DFT results

WAl₂O₆ (P3̄1m, #162), under an applied pressure of 2.5 GPa
functional: DFT (PBEsol)
remark: without LO-TO splitting
highest phonon wavenumber at q = 0 (without LO–TO splitting): 871 1/cm

ordered BaPdSi₀.₅Ge₂.₅ (Amm2, #38), +2.4% shear, axes [010] and [100]
functional: DFT (PBEsol)
remark: without LO-TO splitting
highest phonon wavenumber at q = 0 (without LO–TO splitting): 286 1/cm

PbCdSr₂S₄ (P2/m, #10)
functional: DFT (PBEsol)
remark: without LO-TO splitting
highest phonon wavenumber at q = 0 (without LO–TO splitting): 264 1/cm

YTeCl (P4/nmm, #129)
functional: r2SCAN meta-GGA
remark: without LO-TO splitting
highest phonon wavenumber at q = 0 (without LO–TO splitting): 272 1/cm

kesterite CZTSe (I4̄, #82), under biaxial strain of +1% in the (100) plane, other dimensions fixed
functional: PET-OMat-S (machine-learned potential)
remark: without LO-TO splitting
highest phonon wavenumber at q = 0 (without LO–TO splitting): 204 1/cm
experimental value: unstrained Cu2ZnSnSe4 (I-4): highest zone-centre phonon 236 cm⁻¹ (powder, Raman)

Sn₄AgZn₃Sc₄ (Imm2, #44)
functional: r2SCAN meta-GGA
remark: without LO-TO splitting
highest phonon wavenumber at q = 0 (without LO–TO splitting): 227 1/cm

SrSnF6 (Fm-3m)
functional: DFT (PBEsol)
remark: without LO-TO splitting
highest phonon wavenumber at q = 0 (without LO–TO splitting): 601 1/cm

LuGaAl2Se6 (R3m)
functional: MACE-MPA-0+D3(BJ) (machine-learned potential)
remark: without LO-TO splitting
highest phonon wavenumber at q = 0 (without LO–TO splitting): 435 1/cm